First-principles data

## TaSiC2 (space group P63mc), bismuth substitutional on silicon, substituted fraction x = 1/8
GGA-PBEsol results
average DOS within approximately ±0.4 eV of the Fermi level: 0.336 states/eV per atom

## Zn7InS8 (space group P3m1), far pair
GGA-PBEsol results
calculated widest band gap in the vicinity of the Fermi level: 0.958 eV
calculated occupied-unoccupied gap: 0.294 eV

## Zr3Ga2 (space group P4/mbm), (100) surface, 10.9 Å film
GGA-PBEsol results
workfunction: 3.75 eV

## fcc Ba
LDA results
cell volume per atom: 53.8 A^3/atom
experiment: Ba (Im-3m): volume 62.50 Å³/atom (5 K, diffraction)

## Cd6SSe5 (space group P3m1), arsenic substitutional on selenium (site 3 of 5), substituted fraction x = 1/15
optB88-vdW results
ΔE_sub: 1.98 eV

## Ba2NbZrO6 (space group P4/mmm)
GGA-PBE results
average DOS within approximately ±0.4 eV of the Fermi level: 0.201 states/eV per atom

## Pb3ZrTi2O9 (space group P4mm), bismuth substitutional on lead (site 1 of 3), substituted fraction x = 1/6
GGA-PBEsol results
calculated widest band gap in the vicinity of the Fermi level: 1.916 eV
calculated occupied-unoccupied gap: 0.000 eV

## K2Au2GeSe4 (010) surface (space group Fddd), 14.0 Å thick layer
LDA results
E_vac − E_CBM: 3.99 eV